[SevenNet-l3i5 (machine-learned potential)] TiNiSi2 (space group Pmn21): volume = 13.3 Å³ per atom
[PET-OMat-S (machine-learned potential)] cubic CdS (space group F-43m, #216): volume = 26.1 Å³ per atom [expt.: volume 24.81 Å³/atom (diffraction)]
[PET-OMat-S (machine-learned potential)] CoNi₃Ag₄Cu₈ (space group P3m1, #156): volume = 13.2 Å³ per atom
[PBEsol] zincblende SnGe: volume = 28.6 Å³ per atom
[r2SCAN+D3(BJ)] rhombohedral BiI₃: volume = 43.6 Å³ per atom [expt.: volume 42.23 Å³/atom (diffraction)]
[GFN1-xTB (tight binding)] InGaPAs (space group P3m1): volume = 24.4 Å³ per atom
[PBE] MgCdZn2O4 (space group Amm2): volume = 13.9 Å³ per atom
[PBEsol] RbO (space group Immm): volume = 21.7 Å³ per atom
[PBEsol] Ba₃SrSn₄O₁₂ (space group Im-3m, #229): volume = 14.0 Å³ per atom
[PBEsol] Co4IrPtNi2Si8 (space group Cm): volume = 12.3 Å³ per atom
[PET-OMAD-S (machine-learned potential)] InGaPSb (space group R3m, #160): volume = 26.9 Å³ per atom
[MACE-MPA-0 (machine-learned potential)] AlB3N4 (space group P63mc): volume = 7.0 Å³ per atom
[LDA] GeSb₂Se₄ (space group R3m, #160): volume = 24.3 Å³ per atom
[MACE-MPA-0 (machine-learned potential)] Mg₃Zn₂HgO₆ (space group C2, #5): volume = 13.1 Å³ per atom
[r2SCAN+D3(BJ)-ATM] WMoS₄ (space group P-6m2, #187): volume = 18.2 Å³ per atom
[PBE] GaAs: volume = 23.7 Å³ per atom [expt.: volume 22.59 Å³/atom (diffraction)]
[PET-MAD-S 1.6+D3(BJ) (machine-learned potential)] TiBr₂Cl₂ (space group P2, #3): volume = 27.4 Å³ per atom
[EAM (force field)] Pt₄Pd (space group C2/m, #12): volume = 14.9 Å³ per atom
[PBEsol] SiSn (space group P6₃mc, #186): volume = 27.2 Å³ per atom
[PBEsol] L12 Ni₃Mn: volume = 10.8 Å³ per atom [expt.: volume 11.60 Å³/atom (diffraction)]
[PBEsol] ZrGeSi4N8 (space group C2/m): volume = 9.5 Å³ per atom
[PBEsol] Si2N2O (space group Cmc21): volume = 12.0 Å³ per atom [expt.: volume 11.81 Å³/atom (diffraction)]
[PBEsol] Cd (space group Fm-3m): volume = 21.0 Å³ per atom [expt.: Cd (P63/mmc): volume 21.59 Å³/atom (diffraction)]
[PET-OMat-S (machine-learned potential)] AlGa2B3N6 (space group Cm): volume = 8.6 Å³ per atom
[r2SCAN+rVV10] SnHfO3 (space group R-3): volume = 16.9 Å³ per atom
[MACE-MPA-0 (machine-learned potential)] MgZn₂O₃ (space group Cm, #8): volume = 12.3 Å³ per atom
[MACE-MPA-0 (machine-learned potential)] BaSrMn₂O₆ (space group P-6m2, #187) (remark: not the ground state): volume = 13.8 Å³ per atom
[PBE] Co₅AgPd (space group P2₁/m, #11): volume = 12.7 Å³ per atom
[PBEsol] ZrTi₃O₈ (space group Cmmm, #65): volume = 10.9 Å³ per atom
[r²SCAN] Hf₂Al₃ (space group Fdd2, #43): volume = 17.9 Å³ per atom
[MACE-MPA-0 (machine-learned potential)] Ni₃AgAl₆ (space group P-3m1, #164): volume = 14.8 Å³ per atom
[MACE-MPA-0+D3(BJ) (machine-learned potential)] KNaBiNbO₆ (space group F-43m, #216): volume = 13.9 Å³ per atom